Calculated properties

According to MACE-MPA-0 (machine-learned potential), Hf2ZrC2N [P-3m1] has a G_Hill of 185.3 GPa, a modulus of elasticity (Hill average) of 450.4 GPa, a c11 of 526.1 GPa, a c12 of 149.9 GPa, a c13 of 138.6 GPa and a c33 of 472.5 GPa.

At the GGA-PBE level, NiPt [R-3m] shows a density of states within about 0.2 eV of the Fermi energy of 1.426 states/eV per atom, an average Fermi velocity of 3.399 10⁵ m/s, a spin polarisation in the vicinity of the Fermi level of -63.74 % and a max. atomic spin moment ms of 0.786 Bohr magnetons. In experiments on Ni0.5Pt0.5 (alloy, Fm-3m), the ordered moment is 0.28 μB (for Ni, magnetic diffuse neutron scattering).

According to GGA-PBE, Li2TaNbO6 [C2] (+0.5% uniaxial strain along [010]) has a computed direct gap Eg,dir of 3.903 eV.

According to GGA-PBE, GeSi2 [P-3m1] has a volume per atom of 21.5 Å3/atom.

At the WC level, Ti5CN4 [C2/m] shows a density of states within about 0.2 eV of the Fermi energy of 0.357 states/eV per atom.

At the TPSS level, Ca2NbSnO6 [I4/m] (remark: doubtful: it includes the strain energy of another functional's geometry) shows a ΔEf of -2.46 eV per atom.

According to GGA-PBE, Pb2CoZnO4 [P4/mmm] has a density of states within about 0.2 eV of the Fermi energy of 0.493 states/eV per atom, a spin polarisation in the vicinity of the Fermi level of -69.43 % and a max. atomic spin moment ms of 1.884 Bohr magnetons.

According to r²SCAN, Cs2CdSe2O6 [R-3m] has an electron effective mass of 0.65 m_e.

At the GGA-PBEsol level, Sc2PbSnO6 [R3] ([1-100]–[11-20] shear strain: +4.5%) shows an electron effective mass of 0.76 m_e.

According to DFT-LDA, NaLiSe [F-43m] ((001) biaxial strain, ε = -2.25%) has an orientationally averaged effective hole mass (harmonic average) of 0.644 m_e, an energy difference ΔE with respect to the unstrained lattice of 4.507 meV atom⁻¹ and a direction-averaged in-plane stress σip (positive for tension) of -1.523 GPa.

At the GGA-PBEsol level, InScO3 [R32] ([1-100]–[0001] shear strain: +1.5%) shows an energy difference ΔE with respect to the unstrained lattice of 0.594 meV atom⁻¹ and a shearing stress of 1.037 GPa.

At the PET-OMAD-S (machine-learned potential) level, BiInS3 [R3c] shows a ΔEf of -0.46 eV per atom.

According to GGA-PBE, HfZrTi2Si8 [C222] has a ΔEf of -0.52 eV per atom.

At the HSE level, SrTiO3 [P4mm] shows a computed band gap of 3.24 eV. In experiments on SrTiO3 (cubic perovskite, Pm-3m), the band gap is 3.2 eV.

At the GGA-PBE level, YLi2B2C [I4/mmm] shows a volume per atom of 12.9 Å3/atom.

At the r²SCAN level, HfNb2TiO8 [Pm] (under uniaxial strain of +2.4% in the [100] direction) shows a maximum first-shell Ti–neighbour separation r_max of 2.042 Å and an average transverse strain of -0.968 %.

According to GGA-PBE, rocksalt indium arsenide has a ΔEf of -0.05 eV per atom. Experimentally, InAs (F-43m) has a formation enthalpy of -58.6 kJ/mol (298 K).

According to GFN1-xTB (tight binding), Ge7C [P3m1] ((0001) biaxial strain, ε = +0.8%) has a density of states within about 0.2 eV of the Fermi energy of 0.161 states/eV per atom, an energy difference ΔE with respect to the unstrained lattice of 1.554 meV atom⁻¹ and a direction-averaged in-plane stress σip (positive for tension) of 1.347 GPa.

At the rev-vdW-DF2 level, Zr2Mo3C3Sn2 [P3m1] (on the lattice of Ge2Mo3C3Sn2) shows a density of states within about 0.2 eV of the Fermi energy of 0.660 states/eV per atom.

According to GGA-PBEsol, Na3Ag2 [P4/mmm] (P = 1 GPa) has a volume per atom of 22.8 Å3/atom.

At the HSE06@PBE level, Ga3Al5N8 [P3m1] (P3m1-type order, 25% pairs of dissimilar atoms) shows a computed direct gap Eg,dir of 4.240 eV.

According to GGA-PBEsol, cadmium telluride (under uniaxial strain of -1% in the [111] direction) has a volume per atom of 34.1 Å3/atom. In the lab, unstrained CdTe (F-43m) shows a volume of 34.01 Å³/atom (diffraction).

According to GGA-PBEsol, TaPt2Se4Te2 [C2/m] has a computed band gap of 0.00 eV.

At the GGA-PBE level, an ultrathin sheet of cobalt chloride (uniaxially strained in-plane by +1%, normal to a shortest lattice vector) shows a mean nearest-neighbour distance of 2.439 Å, a thickness d from the bottommost to the topmost atom of 2.644 Å, a minimum distance from Cl to its nearest neighbors of 2.439 Å, a maximum first-shell Cl–neighbour separation r_max of 2.455 Å and an in-plane transverse strain of -0.339 %.